Simulation summary

* K₂SrSnTe₄ [I4̄2m], uniaxial [100] strain of -1.5%: PBEsol lowest optical phonon at the zone centre (negative if imaginary) 48.52 cm⁻¹
* YLaInSn [F4̄3m]: HSE06 energy of formation -0.6 eV/atom
* LiCdAlS₃ [Cm]: r2SCAN hole mass (harmonic mean over directions) 1.169 m_e
* Ir₃Pd [R3̄m]: HSE06 density of states within about 0.2 eV of the Fermi level 0.759 states/eV per atom, mean Fermi velocity 6.553 10⁵ m/s
* Sc₄AlN₅ [Immm]: PET-OMAD-S (machine-learned potential) lowest optical phonon at the zone centre (negative if imaginary) 103.4 cm⁻¹
* TiNi4 [I4/m]: HSE06 density of states within about 0.4 eV of the Fermi level 0.703 states/eV per atom
* K3HF2 [P-3m1]: rev-vdW-DF2 energy of formation -2.0 eV/atom
* Co₄FeNi₃ [Im3̄m]: MEAM (force field) (remark: doubtful: the cell is unstable against strain in DFT) elastic constant C11 177.2 GPa, elastic constant C12 217.3 GPa, elastic constant C44 145.5 GPa
* CaPd₂Al [Pmmn]: r2SCAN electron-phonon coupling constant λ 0.215, electrons' mean free path at 300 K 16.39 nm
* TiRh2Al3 [P4/mmm], +1.5% biaxial strain in the (001) plane: r2SCAN density of states within about 0.2 eV of the Fermi level 0.371 states/eV per atom, energy relative to the unstrained cell 4.818 meV/atom, mean in-plane stress, positive in tension 3.561 GPa
* IrRuCu₂Al₄ [P3m1]: AM05 (remark: doubtful: it includes the strain energy of another functional's geometry) energy of formation -0.4 eV/atom
* Pd3Se2 [R32], at 2.5 GPa: PBEsol density of states within about 0.2 eV of the Fermi level 0.343 states/eV per atom
* Sn₃As₂Se₆ [P3̄]: PBEsol highest zone-centre vibration of the computed cell 235.8 cm⁻¹
* Ca2Zn2Sb2O [P63/mmc]: PBEsol lowest optical phonon at the zone centre (negative if imaginary) 41.97 cm⁻¹
* PbHgSeTe [P6̄m2]: HISS calculated band gap 0.0 eV
* Pt2Si [I4/mmm], -1% uniaxial strain along [001]: MACE-MPA-0 (machine-learned potential) volume 16 Å³/atom; vs observed: unstrained Pt2Si (I4/mmm): volume = 15.49 Å³/atom (diffraction)